Computed values

[r2SCAN+rVV10] Ga3Al3Te2SeS3 in P31m: volume = 25 Å³ per atom
[GGA-PBEsol] Au2CuSn in Pm: volume = 18 Å³ per atom
[vdW-DF-cx] SrO₄I₂ in Ccce, no. 68 (remark: doubtful: it relaxed to a cell whose proportions differ from the given one's by over 8%): volume = 19 Å³ per atom
[r²SCAN] MgHg₃SeTe₃ in R3m, no. 160, -1.6% equibiaxial strain in (0001): volume = 33 Å³ per atom
[r²SCAN] La2Ga2TeSe3 in Pm: volume = 26 Å³ per atom
[GFN1-xTB (tight binding)] AlB₃P₂As₂ in P3m1, no. 156, +1% equibiaxial strain in (0001): volume = 15 Å³ per atom
[rigid-ion Morse (force field)] delafossite CuAlO2 in R-3m, +2% uniaxial strain along [0001]: volume = 10 Å³ per atom [lab value: unstrained CuAlO2 (R-3m): volume = 10.04 Å³/atom (diffraction)]
[GGA-PBEsol] LuZn₃InO₆ in R3m, no. 160: volume = 13 Å³ per atom
[GGA-PBEsol] zinc silicon arsenide in R3m, no. 160, pressure: 4.5 GPa: volume = 20 Å³ per atom
[HSE] MgCdTe2 in R3m: volume = 34 Å³ per atom
[GGA-PBEsol] ZnPbTe2 in P-4m2: volume = 36 Å³ per atom
[r²SCAN] Ta₂Os in P3̄m1, no. 164: volume = 16 Å³ per atom
[r²SCAN] ScPdZnSn in F4̄3m, no. 216: volume = 18 Å³ per atom
[r2SCAN+rVV10] MgTlO₆I in P312, no. 149, pressure: 16 GPa: volume = 11 Å³ per atom
[GGA-PBEsol] hexagonal zinc selenide, -4.5% equibiaxial strain in (101̄0): volume = 21 Å³ per atom [lab value: unstrained ZnSe (P63mc): volume = 22.39 Å³/atom (diffraction)]
[rigid-ion Morse (force field)] BaO in P63/m: volume = 35 Å³ per atom
[PBEsol+D3(BJ)] Rb₂Li₂SnO₄ in C2/m, no. 12: volume = 13 Å³ per atom
[r2SCAN+rVV10] W₂Mo₂Te₅Se₃ in Pm, no. 6: volume = 24 Å³ per atom
[SevenNet-l3i5 (machine-learned potential)] BeZn₃Te₄ in P4̄m2, no. 115, -1.2% equibiaxial strain in (100): volume = 28 Å³ per atom
[r2SCAN+D4] Ba₂SeH₂ in P3̄m1, no. 164: volume = 27 Å³ per atom
[PET-OMat-S (machine-learned potential)] MgZn₂Se₂Te in Imm2, no. 44: volume = 27 Å³ per atom
[r2SCAN+rVV10] zinc silicate in Imma, no. 74: volume = 10 Å³ per atom [lab value: Zn2SiO4 (R-3): volume = 12.42 Å³/atom (diffraction)]
[GGA-PBEsol] PdPt₃As₈ in R3̄, no. 148: volume = 18 Å³ per atom
[mBEEF] NaLi₂KI₄ in I4̄2m, no. 121: volume = 41 Å³ per atom